Simulation summary

Compound; Space group; Theory; Remark; Result; measured
YNiO3; P63cm; r2SCAN+U; -; "mean Bader atomic volume of yttrium 11.8 Å^3; mean Bader atomic volume of nickel 9.5 Å^3; mean Bader atomic volume of oxygen 13.1 Å^3"; -
trigonal Y₆Ge₃S₁₄; #143; r2SCAN meta-GGA; -; "modulus of rigidity 26.7 GPa; modulus of elasticity 69.8 GPa; ν 0.31; ρ_calc 4.04 g/cm³; bulk modulus 55.7 GPa; universal anisotropy 3.6"; -
tetragonal YbPd₂SiP; #107; r2SCAN meta-GGA; -; "mean Bader charge on ytterbium atoms 1.51 e; mean Bader charge on palladium atoms -0.53 e; mean Bader charge on silicon atoms 0.71 e; mean Bader charge on phosphorus atoms -1.16 e"; -
monoclinic Sr₆Ca₂Mn₃Fe₅O₂₄; #3; r2SCAN+U; -; "saturation magnetization 0.60 T; spin polarisation P(EF) 81 %"; -
monoclinic C₁₀H₁₆N₂O₄; #14; r2SCAN+rVV10; -; "n-type DOS effective mass 3.2 m0; effective density of states in the conduction band at 300 K 1.4e+20 cm^-3; splitting between the lowest and second-lowest conduction bands 0.00 eV; hole mass 33 m0; density-of-states mass md* for holes 20 m0; effective DOS Nv (T = 300 K) 2.2e+21 cm^-3"; -
monoclinic Ca-Mg-Ag compound CaMgAg₄; #12; r2SCAN meta-GGA; -; "Ca 3d contribution to N(EF) in states per eV per Ca atom 0.51; Ag 4d contribution to N(EF) in states per eV per Ag atom 0.027"; -
tetragonal Ca₂FeAsO₆; #99; r2SCAN+U; -; "distance to the convex hull 126 meV per atom; ρ_calc 4.25 g/cm³"; -
tetragonal Zr₂TiPd₄Sb₄ (zirconium titanium palladium antimonide); #121; GW (G0W0 from r2SCAN); -; "quasiparticle weight at the valence band maximum 0.76; Z(CBM) 0.76"; -
triclinic FeSb₂F₈; #2; r2SCAN+U+rVV10; -; "in-plane me* 2.5 m0; n-type DOS effective mass 4.6 m0; effective density of states in the conduction band at 300 K 2.5e+20 cm^-3; energy separation to the next conduction band of the same spin 0.00 eV; density-of-states mass md* for holes 22 m0; effective DOS Nv (T = 300 K) 2.6e+21 cm^-3"; -
LiScGe2O6; P21/c; r2SCAN meta-GGA; -; electron effective mass 0.55 m0; -
tetragonal Ni₈Sb (nickel antimonide); #139; r2SCAN meta-GGA; -; "ε1 at 633 nm -11; imaginary dielectric function ε2(633 nm) 19"; -
tetragonal La-In-Al compound La₂InAl₂; #127; r2SCAN meta-GGA; -; bulk resistivity times mean free path along the axis where the product is largest 23.1 ×10⁻¹⁶ Ω m²; -
orthorhombic Ba-Ag-Ga compound Ba₃Ag₂Ga₉; #71; r2SCAN meta-GGA; -; "mean Bader atomic volume of barium 25.3 Å^3; mean Bader atomic volume of silver 23.2 Å^3; mean Bader atomic volume of gallium 22.0 Å^3"; -
V₂SnC MAX phase; -; r2SCAN meta-GGA; -; "11 component of the elastic stiffness tensor in Voigt notation 244 GPa; 12 component of the elastic stiffness tensor in Voigt notation 92.2 GPa; 13 component of the elastic stiffness tensor in Voigt notation 81.3 GPa; 33 component of the elastic stiffness tensor in Voigt notation 243 GPa; 44 component of the elastic stiffness tensor in Voigt notation 87.3 GPa"; -
monoclinic ScHf₂TiN₄ (scandium hafnium titanium nitride); #10; HSE06 hybrid DFT; -; max. abs. magnetic moment per Ti atom (within atomic spheres) 0.62 μ_B; -
cubic W-Fe-Co compound WFeCo₂; #225; r2SCAN meta-GGA; -; "mean Bader atomic volume of tungsten 15.1 Å^3; mean Bader atomic volume of iron 10.9 Å^3; mean Bader atomic volume of cobalt 11.9 Å^3"; -
monoclinic divanadium trisulfate (V₂(SO₄)₃); #15; r2SCAN+U; -; "n(V 3d) per atom summed over filled states 3.1; DOS-weighted average of E − E_VBM over occupied V 3d states -2.32 eV; n(S 3p) per atom summed over filled states 1.2; DOS-weighted average of E − E_VBM over occupied S 3p states -7.50 eV; n(O 2p) per atom summed over filled states 4.9; DOS-weighted average of E − E_VBM over occupied O 2p states -4.31 eV"; -
K2CoCl4; P21/c; r2SCAN+U+rVV10; -; "44 component of the elastic stiffness tensor in Voigt notation 8.6 GPa; 55 component of the elastic stiffness tensor in Voigt notation 9.4 GPa; 66 component of the elastic stiffness tensor in Voigt notation 8.0 GPa; 15 component of the elastic stiffness tensor in Voigt notation 2.4 GPa; 25 component of the elastic stiffness tensor in Voigt notation 0.1 GPa; 35 component of the elastic stiffness tensor in Voigt notation -2.2 GPa"; -
tetragonal La₃Ta₂N₅Se₂; #139; r2SCAN meta-GGA; -; "mean Bader atomic volume of lanthanum 19.2 Å^3; mean Bader atomic volume of tantalum 9.9 Å^3; mean Bader atomic volume of nitrogen 13.4 Å^3; mean Bader atomic volume of selenium 29.4 Å^3"; -
IrBrCl3; Cc; r2SCAN+rVV10; -; "mean Bader charge on iridium atoms 1.10 e; mean Bader charge on bromine atoms -0.12 e; mean Bader charge on chlorine atoms -0.32 e"; -
monoclinic Mg-Ni-Sn compound Mg₂NiSn₂; #12; r2SCAN meta-GGA; -; 46 component of the elastic stiffness tensor in Voigt notation -0.4 GPa; -
rhombohedral NdMo₆S₈ (neodymium molybdenum sulfide); #148; r2SCAN meta-GGA; -; "11 component of the elastic stiffness tensor in Voigt notation 131 GPa; 12 component of the elastic stiffness tensor in Voigt notation 52.1 GPa; 13 component of the elastic stiffness tensor in Voigt notation 63.7 GPa; 33 component of the elastic stiffness tensor in Voigt notation 247 GPa; 44 component of the elastic stiffness tensor in Voigt notation 53.8 GPa; 14 component of the elastic stiffness tensor in Voigt notation 12.4 GPa"; -
rhombohedral HfH₂Se; #160; r2SCAN meta-GGA; -; "band gap pressure coefficient -11.3 meV/GPa; calculated bandgap volume deformation potential αV 1.29 eV; calculated derivative of the smallest direct gap with respect to ln V 1.08 eV; bulk modulus 114 GPa"; -
triclinic C₁₀H₁₀CaO₈S₂; #2; r2SCAN+rVV10; -; "in-plane me* 3.6 m0; n-type DOS effective mass 3.5 m0; effective density of states in the conduction band at 300 K 1.7e+20 cm^-3; splitting between the lowest and second-lowest conduction bands 0.14 eV; hole mass 7.3 m0; hole effective mass parallel to the layers 5.7 m0"; -
tetragonal bismuthyl chloride; #129; r2SCAN+rVV10; -; "band gap pressure coefficient 27.8 meV/GPa; calculated bandgap volume deformation potential αV -1.43 eV; bulk modulus 51.4 GPa"; BiOCl (P4/nmm): bulk modulus = 54 GPa (nanostructure, high-pressure X-ray diffraction)
monoclinic Zr-Ni-Al compound Zr₄Ni₂Al₅; #10; r2SCAN meta-GGA; -; "principal EFG component Vzz at the Ni site 5.85 ×10²¹ V/m²; EFG asymmetry parameter η at the Ni site 0.51; Ni NQCC (absolute value) 22.9 MHz; Ni NQR frequency ν_NQR (highest line) 12.0 MHz"; -
cubic TlHg₂UF₆ (thallium mercury uranium fluoride); #225; r2SCAN+U; -; "effective DOS Nv (T = 300 K) 3.3e+20 cm^-3; energy separation to the next valence band of the same spin 0.23 eV; energy distance to the opposite-spin VBM 0.07 eV"; -
La8Sn3Bi3; C2; r2SCAN+rVV10; metallic, and in good metals electrons carry most of the heat; "bulk-to-shear modulus ratio 1.96; speed of sound (longitudinal) 3.46 km/s; shear sound velocity 1.91 km/s; average sound velocity 2.12 km/s; Debye characteristic temperature 196 K; minimum lattice thermal conductivity 0.39 W/(m·K)"; -
orthorhombic Ru₂InP (ruthenium indium phosphide); #59; r2SCAN meta-GGA; -; mean imaginary dielectric constant ε₂ due to interband transitions at wavelengths of 800 to 2500 nm 20; -
LiY2OsO6; P21/c; r2SCAN meta-GGA; -; energy separation to the next valence band of the same spin 0.12 eV; -
orthorhombic BaInF₅ (barium indium fluoride); #26; r2SCAN meta-GGA; -; "shortest In–F distance 2.04 Å; shortest Ba–F distance 2.63 Å"; -
rhombohedral Ba₂Pd₆SiB; #166; r2SCAN meta-GGA; -; "Ba 5d contribution to N(EF) in states per eV per Ba atom 0.42; Pd 4d contribution to N(EF) in states per eV per Pd atom 0.32; Si 3p contribution to N(EF) in states per eV per Si atom 0.85; B 2p contribution to N(EF) in states per eV per B atom 0.74"; -